When Al4C3 (R-3m) is measured, the band gap is 3.0 eV (approximate value). Within GGA-PBEsol, rhombohedral aluminium carbide [R-3m, #166] is found to have a calculated electronic band gap of 1.24 eV.
As measured, unstrained Sr2TiO4 (I4/mmm) has a = 3.885, c = 12.59 Å (powder diffraction) and a density of 4.7 g/cm³. Within GGA-PBEsol, Ruddlesden-Popper Sr2TiO4 [I4/mmm] (-1% uniaxial strain along [001]) is found to have an a-axis length of 3.886 Å, a cell length c of 12.40 Å, a theoretical density of 5.093 g/cc, a mean nearest-neighbor separation of 2.091 Å, a shortest center-to-vertex distance in the Ti coordination polyhedron of 1.943 Å and a largest Ti–ligand distance in the first coordination shell of 1.971 Å.
In the lab, MoAl2 (phase not stated) shows a band gap of 0 eV (metallic, no gap). Within GGA-PBEsol, MoAl2 [P4/mmm] is found to have a calculated electronic band gap of 0.00 eV.
In the lab, PbTe (Fm-3m) shows a bulk modulus of 38.9 GPa (NaCl-type, 298 K, X-ray diffraction). rock-salt PbTe [Fm-3m] was studied in GGA-PBEsol, where its bulk modulus B equals 45 GPa.
Within PET-OMat-S (machine-learned potential), C2WZr [P-6m2, #187] (remark: without LO-TO splitting) is found to have a highest Γ-point phonon frequency of 728 cm-1.
Within GGA-PBEsol, Hf2N3Ti [I4/mmm, #139] (remark: without LO-TO splitting) is found to have a highest Γ-point phonon frequency of 633 cm-1.
AlNaSi [P4/nmm, #129] (+2% equibiaxial strain in (001), other strain components zero) was studied in GGA-PBEsol, where its mean nearest-neighbor separation equals 2.770 Å, its shortest center-to-vertex distance in the Na coordination polyhedron equals 3.148 Å and its largest Na–ligand distance in the first coordination shell equals 3.580 Å.
In experiments on unstrained CdTe (F-43m), the highest zone-centre phonon is 141 cm⁻¹ (Raman scattering). zinc-blende cadmium(II) telluride [F-43m, #216] (+2% equibiaxial strain in (001), other strain components zero) was studied in LAK (remark: without LO-TO splitting), where its highest Γ-point phonon frequency equals 121 cm-1.
In the lab, unstrained AlAs (F-43m) shows a volume of 22.67 Å³/atom (diffraction). zinc-blende AlAs [F-43m] (-0.8% uniaxial strain along [001]) was studied in revPBE, where its V/N equals 23.7 A^3/atom.
In experiments on PdTe2 (P-3m1), the resistivity is 60 μΩ cm (CdI2 type, ceramic, 300 K, electrical resistivity). PdTe2 [P-3m1] was studied in r²SCAN, where its ρ(300 K) equals 23.6 uOhm cm.
ZrWN [P3m1] was studied in WC, where its electronic density of states near the Fermi level (within about 0.2 eV) equals 0.318 states/eV per atom and its average electron speed at the Fermi level equals 6.232 10⁵ m/s.
Within GGA-PBEsol, B32 InNa (biaxially strained by -1.2% in the (001) plane) (remark: without LO-TO splitting) is found to have a highest Γ-point phonon frequency of 176 cm-1.